compound & symmetry & case & functional & remark & result & observed \\
\hline
AlSe & #12 & - & SevenNet-0+D3(BJ) (machine-learned potential) & without LO-TO splitting & highest Γ-point phonon frequency 443 cm⁻¹ & - \\
Sn$_5$S$_7$Se$_3$ & #156 & P3m1 order with 10% unlike pairs & DFT (LDA) & doubtful: it includes the strain energy of another functional's geometry & energy relative to the P3m1 ordering with 30% unlike pairs -1.294 meV per atom & - \\
HgO$_2$ & #205 & - & DFT-PBE & - & cell volume per atom 14.7 Å³/atom & HgO2 (Pbca): volume = 14.62 Å³/atom (diffraction) \\
TaNbCo$_6$ & #123 & -2.4% biaxial strain in the (100) plane & SevenNet-0 (machine-learned potential) & - & cell volume per atom 11.9 Å³/atom & - \\
In$_2$GaP$_3$ & #156 & - & DFT-PBE & - & cell volume per atom 24.6 Å³/atom & - \\
Hg3SSeTe & P3m1 & - & Stillinger-Weber (force field) & - & G$_{VRH}$ 16.80 GPa; VRH Young's modulus 45.39 GPa; elastic stiffness c11 72.11 GPa; elastic stiffness c12 38.98 GPa; elastic stiffness c13 38.08 GPa; elastic stiffness c33 82.41 GPa & - \\
WN & #186 & -3.6% biaxial strain in the (0001) plane & DFT-PBEsol & - & cell volume per atom 11.0 Å³/atom & unstrained WN (P-6m2): volume = 10.23 Å³/atom (diffraction) \\
CsKMgSe$_2$ & #115 & - & GW (G0W0 from PBE) & - & theoretical minimum vertical band gap 3.141 eV & - \\
CuNbO$_3$ & #161 & - & DFT-r2SCAN & - & theoretical density 6.118 g/cm^3; avg. NN distance r$_{NN}$ 1.941 Å; cell parameter a 5.197 Å; c-axis lattice parameter 14.24 Å; closest interatomic contact involving copper 1.979 Å & - \\
ThSbSe & #129 & on the lattice of ThSbTe & DFT-r2SCAN & - & avg. NN distance r$_{NN}$ 3.176 Å; mean Se-site bond distance (CN = 5) 3.246 Å & - \\
CoAg$_2$Cu & #25 & - & DFT-r2SCAN & - & magnetic moment 0.47 μ_B/atom & - \\
Cd$_3$ZnSSe$_3$ & #6 & +1.6% biaxial strain in the (001) plane & GLLB-SC & - & theoretical minimum vertical band gap 1.381 eV & - \\
wurtzite ZnO & P63mc & +2.4% uniaxial strain along [0001] & DFT-PBE & without LO-TO splitting & highest Γ-point phonon frequency 504 cm⁻¹ & unstrained ZnO (P63mc): highest zone-centre phonon = 551.7 cm⁻¹ (single crystal, 10 K, inelastic neutron scattering) \\
Hf$_4$WSi$_5$ & #166 & at 6 GPa & DFT-r2SCAN & - & cell volume per atom 17.6 Å³/atom & - \\
CdSr$_3$F$_8$ & #12 & - & HSE06@PBE & - & theoretical minimum vertical band gap 7.160 eV & - \\
WSiC$_2$ & #156 & at 8 GPa & PET-OMat-S (machine-learned potential) & - & cell volume per atom 11.3 Å³/atom & - \\